Calculated properties

N8 Ti7 (space group Cmmm, No. 65) was studied in r2SCAN meta-GGA, where its magnetic moment per atom equals 0.00 Bohr magnetons per atom.
β-In2Se3 (space group R-3m, No. 166) was studied in r2SCAN+rVV10, where its magnetic moment per atom equals 0.00 Bohr magnetons per atom.
Ca1 Ni7 O14 (space group P-3, No. 147) was studied in r2SCAN+U+rVV10, where its magnetic moment per atom equals 0.00 Bohr magnetons per atom.
Within r2SCAN meta-GGA, Sc3Re2Si3 (space group Cmcm) (remark: the magnetic order is undecided) is found to have a magnetic moment per atom of 0.07 Bohr magnetons per atom.
Within r2SCAN meta-GGA, Ge4 Pt8 Sb1 Si3 Ti8 (space group I-4m2, No. 119) is found to have a magnetic moment per atom of 0.00 Bohr magnetons per atom.
Within r2SCAN meta-GGA, CeSi (space group Cmcm) is found to have a magnetic moment per atom of 0.00 Bohr magnetons per atom. When CeSi (orthorhombic FeB-type, Pnma) is measured, the saturation moment per atom is 0.875 μB (single crystal).
Within r2SCAN meta-GGA, OsIr (space group R-3m) is found to have a magnetic moment per atom of 0.00 Bohr magnetons per atom.
Within r2SCAN+rVV10, LiSbSeS (space group Pnma) is found to have a magnetic moment per atom of 0.00 Bohr magnetons per atom.
Within r2SCAN+rVV10, Ga2 Se5 Si1 (space group C2221, No. 20) is found to have a magnetic moment per atom of 0.00 Bohr magnetons per atom.
In2 O6 Zn3 (space group R3m, No. 160) was studied in r2SCAN meta-GGA, where its magnetic moment per atom equals 0.00 Bohr magnetons per atom.
Within r2SCAN+rVV10, Ag1 As2 Li5 (space group I-42d, No. 122) is found to have a magnetic moment per atom of 0.00 Bohr magnetons per atom.
Within HSE06 hybrid DFT, Mg2Mo3O8 (space group P63mc) is found to have a magnetic moment per atom of 0.00 Bohr magnetons per atom.